First-principles data

With PBE0, we obtain for KHSe [No. 11] (remark: doubtful: it relaxed to a cell whose proportions differ from the given one's by over 8%) a calculated bandgap of 4.37 eV.

Calculations on LaAu4Al3 [P4/mmm] (on the lattice of LaAu4Ga3) with hybrid DFT (HSE06) (remark: doubtful: the k-mesh, or the interpolation on it, may be too coarse) yield a modulus of rigidity (Hill average) of 31.12 GPa, an aggregate Young's modulus Y (VRH) of 84.35 GPa and a C44 of 25.47 GPa.

With DFT (PBEsol), we obtain for Ga4Mo3 [No. 71] (lattice fixed to that of Nb3Ga4) an electronic density of states near the Fermi level (within about 0.2 eV) of 0.951 states/eV per atom.

With DFT (PBEsol), we obtain for NbInP2O8 [No. 12] (at p = 9 GPa) a median photon energy hν for optical transitions of 1.035 eV.

Calculations on ordered Hg0.5Zn0.5PbSe0.5Te1.5 [No. 25] with DFT-LDA yield a formation energy from the elements of -0.14 eV atom⁻¹.

With GAM, we obtain for Sn7S5SeTe [No. 160] (remark: doubtful) a harmonic average of the effective mass of holes over crystal directions of 0.267 mₑ.

With PET-MAD-S 1.6 (machine-learned potential), we obtain for wurtzite InSb (under uniaxial strain of +1.2% in the [0001] direction) a V/N of 35.2 Å³ per atom. Experimentally, unstrained InSb (F-43m) has a volume of 34.12 Å³/atom (diffraction).

With WC, we obtain for Ni12Pt3Mn [No. 123] an electronic density of states near the Fermi level (within about 0.4 eV) of 1.461 states/eV per atom, an electron spin polarization in an energy window around EF of -37.05 % and a largest on-site spin moment of 3.206 μB.

With SevenNet-l3i5 (machine-learned potential), we obtain for CsCl-type CoSi [No. 221] (under uniaxial strain of +1.6% in the [001] direction) a V/N of 10.8 Å³ per atom.

With PET-OMat-S (machine-learned potential), we obtain for Mg2Cu5O7 [Imm2] (remark: doubtful: it relaxed to a cell whose proportions differ from the given one's by over 8%) a lowest optical-branch frequency at the BZ center (negative for an imaginary mode) of 24.12 cm-1.

With DFT (r2SCAN), we obtain for VPtS4 [P2/m] (on the lattice of NbPtS4) a magnetic moment of 0.17 μB/atom.

Calculations on Ga2ZnCo9 [No. 123] with PET-OMat-S (machine-learned potential) yield a V/N of 11.6 Å³ per atom.